cubic LiPF6 (lithium hexafluorophosphate) [Fm-3m] / HSE06 / calculated energy band gap 10.35 eV
tetragonal C3 Nb2 Ta1 [P4/nmm], (100) face, 4.7 Å film / HISS+SOC / calculated energy band gap 0.00 eV
trigonal Al1 Si1 Ta1 [P3_212], (0001) face, 11.2 Å film / HSE06 / calculated energy band gap 0.00 eV
tetragonal Al1 Cu2 Zr5 [I4/mmm], (100) face, 10.7 Å film / r2SCAN+D3(BJ)-ATM+SOC / calculated energy band gap 0.00 eV
triclinic Sc1 Se2 [P-1], freestanding sheet, 2 layers / HISS+SOC / calculated energy band gap 2.65 eV
hexagonal Ru1 Sc6 Te2 [P-62m] / r2SCAN+rVV10 / calculated energy band gap 0.00 eV
orthorhombic As2 In3 P1 [Cmc2_1] / HSE12s / calculated energy band gap 0.83 eV; vs measured: As2 In3 P1 (alloy, F-43m): band gap 0.7 eV (0 K, transmission edge and photoluminescence)
monoclinic Co2 Fe1 [C2/m], (001) face, 4.0 Å film / HSE06 / calculated energy band gap 0.00 eV
Mn3Rh [Pm-3m], (111) surface, 4.1 Å film / HSE06 / calculated energy band gap 0.00 eV
hexagonal Ag2 Ba1 [P6/mmm], (11-20) face, 9.6 Å film / HSE06 / calculated energy band gap 0.00 eV
rhombohedral Mo3 N2 [R-3c], (10-11) face, 4.2 Å film / HSE03 / calculated energy band gap 0.00 eV
monoclinic ordered CoSn0.5Ge0.5 [P2_1/c], (001) face, 8.1 Å film / HSE06 / calculated energy band gap 0.00 eV